Task: estimate the HSE06 result for MgZrRu4 (F-43m, No. 216).
Answer: theoretical band gap 0.00 eV

In experiments on unstrained Cu2ZnSnSe4 (I-42m), the volume is 22.93 Å³/atom (diffraction).
Task: estimate the LDA result for copper zinc tin selenide (Cu2ZnSnSe4) (I-42m, No. 121) (-1% equibiaxial strain in (110)).
Answer: atomic volume 21.8 Å3/atom

Task: estimate the HSE06 result for Pb5Si2C (P3m1) (remark: without LO-TO splitting).
Answer: highest optical phonon frequency at Γ 879 cm⁻¹

Q: What does PBEsol+U give for BaMnWO6 (P312, No. 149) ([11-20] axis strained by +2%, remaining dimensions unchanged)?
A: The maximum site-projected spin moment is 3.138 Bohr magnetons.

Q: What does HSE06 give for Ba3SSe2 (P-3m1)?
A: The heat of formation is -2.30 eV/atom.

Q: What does PET-OMat-S (machine-learned potential) give for ordered IrSi0.5Ge1.5 (Pm, No. 6)?
A: The compression modulus is 139 GPa.

Task: estimate the HSE06 result for La3Au3SbAs2H3 (R3, No. 146).
Answer: unit cell dimension a 7.657 Å, unit-cell parameter c 13.78 Å, density ρ 9.132 g/cc and average nearest-neighbor distance 2.187 Å

Task: estimate the WC result for MgMo2O4 (Fd-3m, No. 227) (at 6 GPa).
Answer: mean density of states in a window of roughly ±0.4 eV centred on E_F 0.457 states/eV per atom

Task: estimate the LDA result for MnFeInGa (Pmmm, No. 47) (remark: doubtful: it includes the strain energy of another functional's geometry).
Answer: ΔE_mix vs. P4/mmm MnFeGa2 and P4/mmm MnFeIn2 52.84 meV/atom

Q: What does HSE06 give for cadmium carbodiimide (CdCN2) (R-3m, No. 166)?
A: The theoretical band gap is 3.63 eV.

Task: estimate the rVV10 result for Te2Se (P6_3mc, No. 186) (uniaxial strain ∥ [1-100]: +2%) (remark: without LO-TO splitting).
Answer: highest optical phonon frequency at Γ 176 cm⁻¹

Q: What does r²SCAN+rVV10 give for Hf4C3O (Cmmm, No. 65)?
A: The heat of formation is -1.62 eV/atom.

Task: estimate the HSE12s result for AuNiO2 (P63/mmc) (remark: doubtful).
Answer: atomic volume 11.5 Å3/atom

Task: estimate the HSE06 result for Ag3Ga (Pm-3m, No. 221) (remark: doubtful: it includes the strain energy of another functional's geometry).
Answer: heat of formation 0.00 eV/atom

When Mg0.25Cd0.75 (P63/mmc) is measured, the volume is 21.22 Å³/atom (diffraction).
Task: estimate the r²SCAN result for ordered Mg0.25Cd0.75 (Pm-3m, No. 221).
Answer: atomic volume 21.1 Å3/atom

Q: What does MACE-MPA-0 (machine-learned potential) give for MgCu2SiSTe3 (Cm, No. 8)?
A: The arithmetic mean of the Voigt and Reuss shear moduli is 18.07 GPa, the Young's modulus (Voigt–Reuss–Hill average) is 48.24 GPa, the Hill-averaged Poisson ratio is 0.335, the isotropic aggregate V_P is 3.923 km s⁻¹, the transverse wave speed c_T in a polycrystalline solid is 1.953 km s⁻¹ and the Debye temperature from elastic constants is 220.1 K.